DFT results

According to DFT (r2SCAN), a (101̄0)-oriented surface of Fe₃Ge₂In (P6/mmm, no. 191) has a WF of 4.4 eV.
According to Meep, on r2SCAN+rVV10, IrMnO₄ (Cmmm, no. 65) has a wire-grid polarisation extinction ratio for 365 nm light of 13.3 dB and a wire grid polarizer transmission (365 nm) of 62 %.
According to DFT (r2SCAN), YCu4Zn4Ga4 (I4/mmm) has a crystallographic density Dx of 7.76 g/cm3, a cohesive energy of 3.14 eV atom⁻¹ and a N(EF) of 0.194 per eV per atom.
According to DFT (r2SCAN), Cu₃O₄Y (Pm3̄n, no. 223) has a crystallographic density Dx of 6.51 g/cm3, a signed distance to the hull of all other phases (positive above) of 69 meV/atom, a cohesive energy of 5.02 eV atom⁻¹ and a N(EF) of 0.35 per eV per atom.
According to Boltzmann equation in r2SCAN, CuIn₂LiTe₄ (I4̄, no. 82) has a relative coherence contribution to the lattice thermal conductivity at 300 K (BTE, r2SCAN) of 0.83 %, an anisotropy factor κ_lat(max)/κ_lat(min) at T = 300 K from the BTE with the r2SCAN meta-GGA of 1.04, a smallest eigenvalue of the κL tensor at 300 K (r2SCAN-BTE) of 5.82 W/m·K, a mean relative phonon linewidth at 300 K (BTE, r2SCAN) of 1.86 % and an average lattice thermal conductivity at 300 K from the Boltzmann transport equation with r2SCAN of 5.89 W/m·K.
As measured, Gd2O4Sr (Pnma) has a volume of 15.12 Å³/atom (diffraction). At the r2SCAN, at 300 K with vibrations level, Gd₂O₄Sr (Pnma, no. 62) shows an equilibrium volume at 300 K (r2SCAN + phonons) of 15.33 Å³ per atom.
According to isotropic Eliashberg theory in r2SCAN, SrCo2In9 (P6/mmm) has a Tc (iso. Eliashberg, r2SCAN, incl. any SOC correction) of 0.0 K.
According to DFT (r2SCAN), Ba4Ir3O10 (Cmce) (remark: the magnetic order is undecided) has a maximum local magnetic moment of 0.21 μ_B, a saturation magnetisation μ_0M_s of 0.05 T, a Fermi-level spin polarization magnitude of 97 % and an energy advantage of parallel spin alignment over the best alternative arrangement of 0.0 meV per magnetic atom.
As measured, Cd0.2Zn0.8Se (alloy, zincblende, F-43m) has a band gap of 2.37 eV (film, 300 K, spectroscopic ellipsometry). According to hybrid DFT (HSE06), ordered Cd₀.₂Zn₀.₈Se (I4̄m2, no. 119) has a theoretical energy gap of 2.2 eV.
At the r2SCAN+rVV10 level, AgCuGaInTe₄ (I4̄, no. 82) shows a theoretical energy gap of 0.6 eV.
According to hybrid DFT (HSE06), antifluorite K₂Te has a theoretical energy gap of 2.9 eV.
At the DFT (r2SCAN) level, CdInSbTe (R3m) shows a r2SCAN electron-phonon coupling constant λ at a doping of 0.1 holes per atom of 0.34, a logarithmic average frequency of the Eliashberg function α²F(ω) from r2SCAN with 0.1 doped holes per atom of 7.2 meV, a superconducting Tc from an anisotropic r2SCAN calculation at a hole concentration of 0.1 per atom of 0.1 K and a superconducting critical temperature Tc at a hole concentration of 0.1 per atom in r2SCAN of 0.0 K.
According to hybrid DFT (HSE06), delafossite LuAgO2 (R-3m) (remark: without LO-TO splitting) has a highest optical phonon frequency at Γ of 620 cm⁻¹.
At the r2SCAN+rVV10 level, K₆MgO₄ (P6₃mc, no. 186) shows a formation enthalpy of -1.6 eV atom⁻¹.
According to DFT (r2SCAN), a (210)-oriented surface of cubic BaO₃Ti has a surface energy of 1.1 J/m^2.
At the DFT (r2SCAN) level, Co₂InZr₂ (P4/mbm, no. 127) shows a formation enthalpy of -0.3 eV atom⁻¹.